DFT results

We ran r2SCAN on tetragonal Ba₃TiS₅ [I4/mcm, #140] and found that its net magnetic moment μ is 0.0 μB/atom.
When Ni3InSnS2 [R-3m] is calculated with r2SCAN, the modulus of rigidity is 38 GPa and the E is 98 GPa.
When the (101) surface of Mn2P [Pnma] is calculated with r2SCAN, the surface energy σ is 1.7 J m-2.
We ran HSE06+MBD-FI (on r²SCAN+D4's structures) on NbTeI [C2/m] (scheme: MBD-FI, parts: layers) and found that its HSE06 exfoliation energy per unit area with many-body dispersion (MBD-FI) is 15.8 meV/Å^2.
When monoclinic Cu₂SiSe₃ [Cc, #9] is calculated with the study of doping limits (r²SCAN, against HSE06's band edges), the n-type Fermi-level pinning position below the conduction band edge is 0.71 eV and the p-type pinning energy relative to the VBM is -0.57 eV.
When a (20-1)-oriented surface of monoclinic Zr₅Ge₂ [C2/c, #15] is calculated with r2SCAN, the WF is 3.8 eV.
As measured, WCoB (Pnma) has a volume of 10.20 Å³/atom (diffraction). When WCoB [Pnma] is calculated with r2SCAN, the mean atomic volume is 10 Å3/atom.
When Zn2Al3Sb3Te2 [Imm2] is calculated with r²SCAN+rVV10, the total (electronic + ionic) dielectric constant ε0 for screening of a point charge is 11.1.
When monoclinic NdSm₂Ta₃O₁₂ [P2/c, #13] is calculated with r2SCAN (remark: without LO-TO splitting), the top zone-centre optical mode is 811 cm^-1.
When orthorhombic Nb₄AsSe [Pmma, #51] is calculated with r²SCAN+rVV10, the K0 is 97 GPa.
When trigonal La₃Os₄Ir₂ [P-3m1, #164] is calculated with r²SCAN+rVV10, the ΔEf is -0.3 eV/atom.
We ran r2SCAN on triclinic Bi₁₆HgZr₁₅O₅₆ [P1, #1] and found that its largest local moment is 0.24 μB and its net magnetization is 0.02 T.
When a (010)-oriented surface of orthorhombic BaSiN₂ [Cmce, #64] is calculated with r2SCAN (remark: on (010), with the saddle 0.84 eV below the gas), the kinetic barrier to dissociative adsorption of H₂O gas with the r2SCAN meta-GGA is 0.00 eV.
When a (110)-oriented surface of double perovskite Ca₂MgTeO₆ is calculated with r2SCAN, the surface energy σ is 1.6 J m-2.
We ran r2SCAN on monoclinic Mg₇H₁₂F₂ [P2₁/c, #14] and found that its K0 is 57 GPa.
When orthorhombic Ti₃IrO [Cmcm, #63] is calculated with r2SCAN, the net magnetic moment μ is 0.0 μB/atom.
We ran r2SCAN on tetragonal YMnFeO₄ [P4₁22, #91] and found that its net magnetic moment μ is 0.0 μB/atom.
When tetragonal CsRbTaVN₄ [I-4, #82] is calculated with r²SCAN+rVV10, the net magnetic moment μ is 0.0 μB/atom.
When rhombohedral Ti₆PNS₁₃ [R3, #146] is calculated with HSE06+D3, the calculated bandgap is 1.1 eV.
We ran r2SCAN on a (21-30)-oriented surface of hexagonal Ho₃Cu₃AlSi₂ [P-62m, #189] and found that its surface energy σ is 1.6 J m-2.
We ran r²SCAN+rVV10 on tetragonal LiGaGeSe₄ [I-4, #82] and found that its mass per unit volume is 4.45 g/cm^3, its energy relative to competing phases is 3 meV/atom and its E_coh is 3.51 eV/atom.
When rhombohedral Co₃(HPO₃)₂(OH)₂ [R-3m, #166] is calculated with r²SCAN+U+rVV10 (remark: the magnetic order is undecided), the largest local moment is 2.57 μB, the net magnetization is 0.58 T and the lowest energy among non-FM spin configurations, referenced to FM is 0.0 meV per magnetic atom.
When triclinic Sc₂Nb₂F₁₃ [P1, #1] is calculated with r2SCAN, the mean atomic volume is 15 Å3/atom.
We ran r2SCAN on monoclinic Ba₉Ni₄Sn₅O₂₇ [Cm, #8] and found that its mass per unit volume is 6.49 g/cm^3, its energy relative to competing phases is 34 meV/atom and its E_coh is 5.09 eV/atom.
We ran r2SCAN on monoclinic Bi₂WO₆ [C2, #5] and found that its modulus of rigidity is 45 GPa and its E is 109 GPa.
When tetragonal BaSc₂OTe₂ [P4/mmm, #123] is calculated with r2SCAN, the K0 is 59 GPa.
We ran a search for surface states (r²SCAN) on monoclinic SrSi₄O₉ [C2/m, #12] and found that its calculated intrusion of filled surface bands into the bulk gap is 0.39 eV.
Experiment gives SrNb2O6 (P21/c) a band gap of 4.18 eV (powder, UV-vis diffuse reflectance absorption edge). When trigonal SrNb₂O₆ [P-31m, #162] is calculated with HSE06, the calculated bandgap is 5.3 eV.
We ran r2SCAN on the (10-17) surface of TlLuO2 [R-3m] (remark: may be polar) and found that its surface energy σ is 0.7 J m-2.
When rhombohedral Ca₇GeTe₈F₄₈ [R3m, #160] is calculated with r²SCAN0, the calculated bandgap is 5.9 eV.
When NaLiAc2O2Te2 [P4/nmm] is calculated with r²SCAN+rVV10, the modulus of rigidity is 30 GPa and the E is 75 GPa.
We ran r²SCAN+rVV10 on cubic Pb₃₁BiTe₃₂ [Pm-3m, #221] and found that its modulus of rigidity is 23 GPa and its E is 59 GPa.